Calculated properties

We ran r²SCAN on CdSn5Te6 [C2/m] (+1% biaxial strain in the (001) plane) and found that its E(ε) − E(0) is 1.217 meV per atom and its average in-plane stress (tensile positive) is 0.634 GPa.

When C8H5FN2O6 [No. 2] is calculated with HSE06+D3(BJ), the computed direct gap Eg,dir is 3.971 eV.

Measurements on CaSc2O4 (Pnma) find a = 9.453, b = 3.141, c = 11.123 Å (diffraction, on the paper's own axes). Measurements on unstrained CaSc2O4 (Pnma) find a density of 3.89 g/cm³. When calcium scandate (CaSc2O4) [No. 62] (uniaxially strained by +3% along [010]) is calculated with r²SCAN, the length of lattice vector a is 9.396 angstrom, the b-axis lattice constant is 3.241 angstrom, the cell parameter along the c axis is 11.05 angstrom, the ρ is 3.830 g cm⁻³, the avg. NN distance rNN is 2.143 angstrom and the minimum first-shell coordination distance d_min of Ca is 2.442 angstrom.

We ran vdW-DF on Mn4Ru8SbAs3 [Pm-3m] and found that its net spin moment is 1.0 μB per atom.

We ran r2SCAN+rVV10 on Hf5PbSe8 (hafnium lead selenide) [No. 12] (biaxially strained by +1% in the (100) plane) and found that its length of lattice vector a is 28.11 angstrom, its b-axis lattice constant is 3.649 angstrom, its cell parameter along the c axis is 6.416 angstrom, its ρ is 8.768 g cm⁻³, its avg. NN distance rNN is 2.704 angstrom and its minimum first-shell coordination distance d_min of Se is 2.630 angstrom.

We ran MACE-MPA-0 (machine-learned potential) on the Na-Cd-Zn-Sn compound Na4CdZnSn2 [No. 12] (remark: without LO-TO splitting) and found that its top zone-centre optical mode is 204 cm^-1.

When VPbGe [P3112] is calculated with PET-OMat-S (machine-learned potential), the K0 is 51 GPa.

We ran SCAN on diiron silicide (Fe2Si) [No. 189] and found that its net spin moment is 1.4 μB per atom.